HoPdTl (P-62m): calculated and measured properties

Volume. Calculations give 21.72 Å³/atom with r2SCAN. Measurements give 21.38 Å³/atom (diffraction).